First-principles data

Calculations on ordered In$_{0.75}$Ga$_{0.25}$P$_{0.25}$Sb$_{0.75}$ (space group Amm2) with rSCAN (remark: doubtful: it includes the strain energy of another functional's geometry) yield a ΔH$_{f}$ of -0.25 eV per atom.

Calculations on cuprite Cu$_{2}$O with MACE-MPA-0 (machine-learned potential) yield a volume per atom of 13.2 Å^3/atom. As measured, Cu2O (Pn-3m) has a volume of 12.96 Å³/atom (diffraction).

Calculations on TaVN$_{2}$ (space group P$\bar{6}$m2) with PET-OMAD-S (machine-learned potential) (remark: without LO-TO splitting) yield a highest optical phonon frequency at Γ of 640 cm-1.

With DFT-r2SCAN, we obtain for Ti$_{3}$SiC$_{4}$ (space group P$\bar{4}$3m) a calculated direct band gap of 1.020 eV.

With DFT-PBE, we obtain for AuCuSn2 (space group P-3m1) (-4.5% uniaxial strain along [1-100], other dimensions held) an average nearest-neighbor distance of 2.688 Å, a shortest Sn nearest-neighbour distance of 2.708 Å and a distance from Sn to its farthest first-shell neighbor of 2.841 Å.

Calculations on ScGaAl2N4 (space group P-42m) with SevenNet-l3i5 (machine-learned potential) yield a min. optical phonon freq. at Γ (imag. as negative) of 181.7 cm-1.

Calculations on In4PAs3 (space group Amm2) with PET-MAD-S 1.6 (machine-learned potential) yield a ΔH$_{f}$ of -0.37 eV per atom.

Calculations on cubic perovskite KNiF$_{3}$ (space group Pm$\bar{3}$m) with RPBE yield a maximum spin magnetic moment on a single atom of 1.600 μB. In the lab, it shows an ordered moment of 2.2 μB (cubic, for Ni, 4.2 K).

Calculations on Mg$_{2}$AlTaO$_{6}$ (space group P4/mmm) with DFT-PBE yield a min. optical phonon freq. at Γ (imag. as negative) of -191.4 cm-1, a mean clamped-ion dielectric constant of 4.477, a long-wavelength index of refraction (isotropic average) of 2.116 and an optical anisotropy Δn (n$_{e}$ − n$_{o}$) of -0.084.

With DFT-PBEsol, we obtain for a two-dimensional crystal of ordered In$_{0.5}$Ga$_{0.5}$S$_{0.5}$Se$_{0.5}$ (isotropic in-plane strain of +1.5%) a min. optical phonon freq. at Γ (imag. as negative) of 50.10 cm-1.

Calculations on HfS (space group P63mc) with DFT-PBE yield a VRH shear modulus G of 21.50 GPa, a Hill-averaged Young's modulus of 60.27 GPa, a total-energy difference E − E_P$\bar{6}$m2 of 501.7 meV per atom and an isotropic Poisson ratio (VRH) of 0.402.

Calculations on MnFe$_{2}$CoNi$_{8}$ (space group Pmmm) with MACE-MPA-0 (machine-learned potential) yield a ΔH$_{f}$ of -0.10 eV per atom.